Calculated properties

GGA-PBEsol run on rhombohedral Ge₃Si₃N₈ (R3) finished: cell parameter a = 9.373 angstrom, unit-cell parameter c = 5.755 angstrom, calculated density = 4.712 g cm⁻³, ⟨dNN⟩ = 1.765 angstrom, distance from silicon to the closest atom in its first coordination shell = 1.734 angstrom, longest Si bond length in the first coordination shell = 1.787 angstrom
GGA-PBEsol run on tetragonal Ga₂AlAsSb₂ (I4̄m2) finished: cell parameter a = 5.329 angstrom, unit-cell parameter c = 9.000 angstrom, calculated density = 6.301 g cm⁻³, ⟨dNN⟩ = 2.743 angstrom
GGA-PBE run on hexagonal HfMoN₂ (P6̄m2) finished: cell parameter a = 3.005 angstrom, unit-cell parameter c = 5.564 angstrom, calculated density = 11.54 g cm⁻³, ⟨dNN⟩ = 2.202 angstrom
GGA-PBE run on monoclinic Cd₂HgZn₂S₅ (Cm), +0.5% uniaxial strain along [010] finished: cell parameter a = 13.41 angstrom, length of lattice vector b = 4.057 angstrom, unit-cell parameter c = 9.959 angstrom, calculated density = 5.029 g cm⁻³, ⟨dNN⟩ = 2.442 angstrom, distance from zinc to the closest atom in its first coordination shell = 2.353 angstrom
GGA-PBEsol run on tetragonal W₃MoO₁₂ (P4mm), at 8 GPa finished: cell parameter a = 7.415 angstrom, unit-cell parameter c = 3.869 angstrom, calculated density = 6.552 g cm⁻³, longest Mo bond length in the first coordination shell = 1.870 angstrom, volumetric strain = -4.353 %
r²SCAN run on Sc4Al3N7 (R-3m), -2% biaxial strain in the (0001) plane finished: cell parameter a = 2.997 angstrom, unit-cell parameter c = 52.66 angstrom, calculated density = 4.365 g cm⁻³, ⟨dNN⟩ = 2.118 angstrom, distance from aluminum to the closest atom in its first coordination shell = 2.063 angstrom, longest Al bond length in the first coordination shell = 2.083 angstrom
GGA-PBEsol run on monoclinic Si₃GeO₈ (C2) finished: cell parameter a = 7.080 angstrom, length of lattice vector b = 7.072 angstrom, unit-cell parameter c = 6.972 angstrom, calculated density = 2.710 g cm⁻³, ⟨dNN⟩ = 1.644 angstrom, β (conventional cell) = 90.28 deg
GGA-PBE run on tetragonal Ba₂ZrTiO₆ (P4/mmm) finished: cell parameter a = 5.821 angstrom, unit-cell parameter c = 4.150 angstrom, calculated density = 6.021 g cm⁻³, ⟨dNN⟩ = 2.204 angstrom, distance from zirconium to the closest atom in its first coordination shell = 2.075 angstrom, longest Zr bond length in the first coordination shell = 2.117 angstrom
PBE+D3(BJ) run on Cd2SnZnO4 (Amm2), at 6 GPa (remark: doubtful) finished: cell parameter a = 4.337 angstrom, length of lattice vector b = 6.920 angstrom, unit-cell parameter c = 6.964 angstrom, longest O bond length in the first coordination shell = 2.314 angstrom, volumetric strain = -5.815 %
GGA-PBE run on rhombohedral Ni₄GeSi₃ (R3) finished: cell parameter a = 6.434 angstrom, unit-cell parameter c = 8.014 angstrom, calculated density = 6.790 g cm⁻³, ⟨dNN⟩ = 2.384 angstrom, distance from nickel to the closest atom in its first coordination shell = 2.363 angstrom, longest Ni bond length in the first coordination shell = 2.889 angstrom
GGA-PBEsol run on orthorhombic ZnB₂CSi (Pmn2₁), +2.4% uniaxial strain along [100] finished: cell parameter a = 2.949 angstrom, length of lattice vector b = 10.87 angstrom, unit-cell parameter c = 3.943 angstrom, calculated density = 3.341 g cm⁻³, ⟨dNN⟩ = 1.837 angstrom, distance from silicon to the closest atom in its first coordination shell = 2.066 angstrom
GGA-PBE run on orthorhombic ZrTiGe₂Si₂ (F222), +0.75% biaxial strain in the (001) plane finished: cell parameter a = 5.108 angstrom, length of lattice vector b = 8.751 angstrom, unit-cell parameter c = 8.919 angstrom, calculated density = 5.673 g cm⁻³, ⟨dNN⟩ = 2.660 angstrom, distance from silicon to the closest atom in its first coordination shell = 2.649 angstrom
GGA-PBE run on monoclinic Te (C2/m) finished: cell parameter a = 7.659 angstrom, length of lattice vector b = 4.418 angstrom, unit-cell parameter c = 5.847 angstrom, calculated density = 6.426 g cm⁻³, ⟨dNN⟩ = 3.099 angstrom, β (conventional cell) = 90.31 deg; vs experiment: Te (A8, P3121): density 6.23 g/cm³ (X-ray)
GGA-PBE run on tetragonal Mg₂CaSn₂S₅ (I4/mmm) finished: cell parameter a = 3.994 angstrom, unit-cell parameter c = 27.76 angstrom, calculated density = 3.648 g cm⁻³, ⟨dNN⟩ = 2.657 angstrom
GGA-PBE run on orthorhombic Ga₂AlSb₃ (Imm2) finished: cell parameter a = 4.403 angstrom, length of lattice vector b = 13.19 angstrom, unit-cell parameter c = 6.207 angstrom, calculated density = 4.899 g cm⁻³, ⟨dNN⟩ = 2.690 angstrom
GGA-PBE run on monoclinic Rb₂MoO₄ finished: cell parameter a = 13.00 angstrom, length of lattice vector b = 6.394 angstrom, unit-cell parameter c = 7.997 angstrom, calculated density = 3.676 g cm⁻³, ⟨dNN⟩ = 2.097 angstrom, β (conventional cell) = 115.9 deg; vs experiment: density 3.85 g/cm³
GGA-PBE run on GaAl3O6 (R3), -2.4% biaxial strain in the (0001) plane finished: cell parameter a = 4.755 angstrom, unit-cell parameter c = 13.42 angstrom, calculated density = 4.676 g cm⁻³, ⟨dNN⟩ = 1.861 angstrom, distance from gallium to the closest atom in its first coordination shell = 1.904 angstrom, longest Ga bond length in the first coordination shell = 2.095 angstrom
GGA-PBEsol run on tetragonal Cs₄LiFeBr₈ (P4/mmm) finished: cell parameter a = 7.972 angstrom, unit-cell parameter c = 9.383 angstrom, calculated density = 3.436 g cm⁻³, ⟨dNN⟩ = 2.777 angstrom, distance from iron to the closest atom in its first coordination shell = 2.342 angstrom, longest Fe bond length in the first coordination shell = 2.342 angstrom
GGA-PBEsol run on rhombohedral CoNi₂Cu₂ (R3m), at 5 GPa finished: cell parameter a = 2.448 angstrom, unit-cell parameter c = 30.25 angstrom, calculated density = 9.627 g cm⁻³, ⟨dNN⟩ = 2.430 angstrom, distance from cobalt to the closest atom in its first coordination shell = 2.403 angstrom, longest Co bond length in the first coordination shell = 2.496 angstrom
r²SCAN run on rhombohedral InAlP₂ (R3m), -1.2% uniaxial strain along [11-20] finished: cell parameter a = 4.021 angstrom, unit-cell parameter c = 39.60 angstrom, calculated density = 3.690 g cm⁻³, ⟨dNN⟩ = 2.423 angstrom, distance from aluminum to the closest atom in its first coordination shell = 2.355 angstrom, longest Al bond length in the first coordination shell = 2.434 angstrom
GGA-PBEsol run on tetragonal Cs₃ZnCl₅ (I4/mcm), -3% uniaxial strain along [110] finished: cell parameter a = 8.996 angstrom, unit-cell parameter c = 14.57 angstrom, calculated density = 3.615 g cm⁻³, ⟨dNN⟩ = 2.769 angstrom, distance from zinc to the closest atom in its first coordination shell = 2.253 angstrom, longest Zn bond length in the first coordination shell = 2.257 angstrom; vs experiment: unstrained Cs3ZnCl5 (I4/mcm): a = 9.242, c = 14.493 Å (292 K, diffraction)
GGA-PBE run on hexagonal Mn₃Ir₂Al₃ (P6̄m2) finished: cell parameter a = 4.250 angstrom, unit-cell parameter c = 7.803 angstrom, calculated density = 8.574 g cm⁻³, ⟨dNN⟩ = 2.502 angstrom, distance from aluminum to the closest atom in its first coordination shell = 2.454 angstrom, longest Al bond length in the first coordination shell = 2.805 angstrom
r²SCAN run on monoclinic Al₃InN₄ (Cm), +1.5% uniaxial strain along [010] finished: cell parameter a = 11.73 angstrom, length of lattice vector b = 3.250 angstrom, unit-cell parameter c = 5.547 angstrom, calculated density = 4.469 g cm⁻³, ⟨dNN⟩ = 1.921 angstrom, distance from indium to the closest atom in its first coordination shell = 2.084 angstrom
r²SCAN run on rhombohedral NaMg₂BO₃F₂ (R32), at 5 GPa finished: cell parameter a = 4.773 angstrom, unit-cell parameter c = 15.41 angstrom, calculated density = 2.759 g cm⁻³, ⟨dNN⟩ = 1.729 angstrom, average nearest-neighbor distance at the 4-coordinate Mg site = 1.888 angstrom
GGA-PBEsol run on orthorhombic SnHf₂SiO₈ (Imm2) finished: cell parameter a = 6.542 angstrom, length of lattice vector b = 6.641 angstrom, unit-cell parameter c = 6.170 angstrom, calculated density = 7.828 g cm⁻³, ⟨dNN⟩ = 1.908 angstrom
GGA-PBE run on tetragonal PbSrZr₂O₆ (P4/mmm) finished: cell parameter a = 4.178 angstrom, unit-cell parameter c = 8.361 angstrom, calculated density = 6.523 g cm⁻³, ⟨dNN⟩ = 2.257 angstrom, distance from zirconium to the closest atom in its first coordination shell = 2.081 angstrom, longest Zr bond length in the first coordination shell = 2.100 angstrom
GGA-PBE run on trigonal Ce₂ZrO₆ (P3̄m1) finished: cell parameter a = 3.801 angstrom, unit-cell parameter c = 9.193 angstrom, calculated density = 6.750 g cm⁻³, ⟨dNN⟩ = 2.266 angstrom, distance from oxygen to the closest atom in its first coordination shell = 2.157 angstrom, longest O bond length in the first coordination shell = 2.734 angstrom
GGA-PBEsol run on HfTiSi2 (Cmmm), at 5 GPa finished: cell parameter a = 3.707 angstrom, length of lattice vector b = 4.307 angstrom, unit-cell parameter c = 7.537 angstrom, calculated density = 7.798 g cm⁻³, ⟨dNN⟩ = 2.609 angstrom, distance from silicon to the closest atom in its first coordination shell = 2.575 angstrom
GGA-PBE run on MnNiP (P-62m) finished: cell parameter a = 5.860 angstrom, unit-cell parameter c = 3.454 angstrom, calculated density = 7.013 g cm⁻³, ⟨dNN⟩ = 2.260 angstrom
GGA-PBEsol run on orthorhombic VCr₃B₃C (Amm2), +0.8% biaxial strain in the (001) plane finished: cell parameter a = 5.811 angstrom, length of lattice vector b = 2.958 angstrom, unit-cell parameter c = 7.695 angstrom, calculated density = 6.312 g cm⁻³, ⟨dNN⟩ = 1.944 angstrom, distance from vanadium to the closest atom in its first coordination shell = 2.166 angstrom
GGA-PBE run on monoclinic NbAs₂ (C2/m) finished: cell parameter a = 9.436 angstrom, length of lattice vector b = 3.410 angstrom, unit-cell parameter c = 7.866 angstrom, calculated density = 7.313 g cm⁻³, ⟨dNN⟩ = 2.627 angstrom, β (conventional cell) = 119.4 deg; vs experiment: a = 9.402, b = 3.395, c = 7.821 Å (powder X-ray diffraction, on the paper's own axes), density 7.41 g/cm³ (monoclinic)
r²SCAN run on orthorhombic InAl₂N₃ (Cmc2₁), +1% biaxial strain in the (001) plane finished: cell parameter a = 9.858 angstrom, length of lattice vector b = 5.667 angstrom, unit-cell parameter c = 5.166 angstrom, calculated density = 4.851 g cm⁻³, ⟨dNN⟩ = 1.945 angstrom, distance from nitrogen to the closest atom in its first coordination shell = 1.897 angstrom